Computed values

When orthorhombic ordered Sn₀.₅Si₀.₅O₂ (Pmma) is calculated with HSE06, the computed energy band gap is 4.0 eV.
When tetragonal Na₂CaOF₂ (P4/mmm) (+1% (001) biaxial strain) is calculated with SCAN, the computed energy band gap is 2.4 eV.
When BAlN2 (R3m) is calculated with LAK, the computed energy band gap is 4.2 eV.
We ran GW (G0W0@LDA) on zinc-blende InP (-1.2% (001) biaxial strain) and found that its computed energy band gap is 1.3 eV. When unstrained InP (sphalerite, F-43m) is measured, the band gap is 1.35 eV (at Γ).
When monoclinic LaY₅O₉ (Cm) (+1.6% (001) biaxial strain, out-of-plane dimension fixed) is calculated with HSE06@PBE, the computed energy band gap is 5.6 eV.
When tetragonal Ge₂Si (I4̄m2) is calculated with GW (G0W0@PBE), the computed energy band gap is 0.9 eV.
When trigonal Ge₂VSbTe₅ (P3m1) is calculated with r²SCAN, the computed energy band gap is 0.0 eV.
We ran PBEsol+D3(BJ) on a two-dimensional crystal of Ga₄TeSeS₂ (under an in-plane biaxial strain of +4%) and found that its computed energy band gap is 1.3 eV.
When tetragonal Co₂ZrSi₂ (I4/mmm) (uniaxial ε_[001] = +3%, ε_⊥ = 0) is calculated with r²SCAN, the computed energy band gap is 0.0 eV.
When a two-dimensional crystal of Zr₃S₅Se is calculated with PBE, the computed energy band gap is 0.9 eV.
When trigonal Cd₂Hg₂S₃Se (P3m1) (+2% (101̄0) biaxial strain) is calculated with PBE, the computed energy band gap is 0.0 eV.
We ran PBE on rhombohedral Cd₄ZnSe₄Te (R3m) (uniaxial [0001] strain of -1%) and found that its computed energy band gap is 0.0 eV.
We ran revTPSS on trigonal TiW₂MoS₈ (P3m1) (uniaxial [112̄0] strain of +3%) and found that its computed energy band gap is 0.0 eV.
When tetragonal HfMoN₂ (P4/mmm) (with the lattice vectors of TiMoN₂) is calculated with PBEsol, the computed energy band gap is 0.0 eV.
We ran B3LYP on cubic Cs₂CuBiBr₆ (Fm3̄m) and found that its computed energy band gap is 2.0 eV.
When SiCO4 (Cmmm) is calculated with HSE06@PBE, the computed energy band gap is 4.1 eV.
We ran HSE06 on trigonal ordered WSe₁.₅Te₀.₅ (P3m1) (ordered P3m1 structure with 6% unlike-atom pairs) and found that its computed energy band gap is 1.2 eV.
When a two-dimensional crystal of ZrSnS₄ (under an in-plane biaxial strain of +0.5%) is calculated with PBE, the computed energy band gap is 0.3 eV.
We ran PBE+D3 on cubic ordered Ge₂.₅Si₀.₅N₄ (F4̄3m) (-3% (001) biaxial strain, out-of-plane dimension fixed) and found that its computed energy band gap is 2.0 eV.
When orthorhombic ordered GaP₀.₈Sb₀.₂ (Imm2) is calculated with HSE06@PBE, the computed energy band gap is 1.2 eV.
When trigonal CdHg₃Zn₂S₆ (P3m1) is calculated with r²SCAN, the computed energy band gap is 0.6 eV.
We ran GW (G0W0@PBEsol) on trigonal Al₄Te₂SeS (P3m1) (-3% (0001) biaxial strain) and found that its computed energy band gap is 1.1 eV.
We ran optB88-vdW on a sheet of SnSSe and found that its computed energy band gap is 0.9 eV.
We ran HSE06@PBE on orthorhombic MgCd₂ZnSe₄ (Amm2) (uniaxial [100] strain of -1.2%) and found that its computed energy band gap is 1.9 eV.
We ran GW (G0W0@LDA) on tetragonal YPS₄ (I4̄) and found that its computed energy band gap is 3.1 eV.
We ran LDA on monoclinic InAlB₂N₄ (Pm) and found that its computed energy band gap is 0.7 eV.
We ran PBE on rhombohedral ZrMoN₂ (R3̄m) (under 10 GPa pressure) and found that its computed energy band gap is 0.0 eV.
When a sheet of SnSe (+4.5% biaxial strain in its plane) is calculated with HSE06 (remark: doubtful: the k-points may have missed a band edge, or a crossing of bands), the computed energy band gap is 1.6 eV.
We ran HSE06@PBE on trigonal GeBi₃SbSe₇ (P3m1) and found that its computed energy band gap is 0.7 eV.
We ran r²SCAN on Ti2NbCN2 (Amm2) (-1% biaxial strain in the (100) plane) and found that its computed energy band gap is 0.0 eV.
When ScNbO4 (P-4m2) is calculated with GW (G0W0@PBE), the computed energy band gap is 3.0 eV. In the lab, ScNbO4 (monoclinic wolframite-type, P2/c) shows a band gap of 4.8 eV (powder, UV-vis diffuse reflectance).
When a two-dimensional crystal of MgPbO₂ is calculated with PBE+D3, the computed energy band gap is 2.7 eV.